First-principles data

Q: What does PBEsol give for rhombohedral GaAl2BAs4 in R3m?
A: The calculated lowest direct band-gap energy E_dir is 0.194 eV.

Task: estimate the TASK result for monoclinic K2CdSnS4 in C2 (+1.6% uniaxial deformation along [010], cell otherwise fixed).
Answer: calculated lowest direct band-gap energy E_dir 3.297 eV

Q: What does HSE06 give for rhombohedral AlGa4P4Sb in R3m?
A: The calculated lowest direct band-gap energy E_dir is 0.603 eV and the hole conductivity effective mass (directional harmonic mean) is 0.215 m_0.

Q: What does HSE06+D3(BJ) give for 2H-tungsten diselenide in P63/mmc (pressure: 1.5 GPa)?
A: The calculated lowest direct band-gap energy E_dir is 1.977 eV.
When WSe2 (P63/mmc) at ambient pressure is measured, the smallest direct gap is 1.62 eV (300 K, piezoreflectance).

Task: estimate the r²SCAN+D3(BJ) result for yellow mercuric iodide in Cmc21.
Answer: calculated lowest direct band-gap energy E_dir 2.436 eV
Measurements on HgI2 (red tetragonal, P42/nmc) find a band gap of 2.1 eV (300 K).

Task: estimate the ωB97X result for wolframite indium niobate.
Answer: calculated lowest direct band-gap energy E_dir 9.991 eV

Task: estimate the HSE03 result for tetragonal Ga3P2Sb in I-4m2 (+0.8% equibiaxial strain in (001)).
Answer: calculated lowest direct band-gap energy E_dir 1.027 eV
Measurements on Ga3P2Sb (alloy, F-43m) find a band gap of 1.7 eV (film, spectroscopic ellipsometry).

Task: estimate the HSE06 result for orthorhombic Be2HgZnTe4 in Pmm2.
Answer: calculated lowest direct band-gap energy E_dir 2.132 eV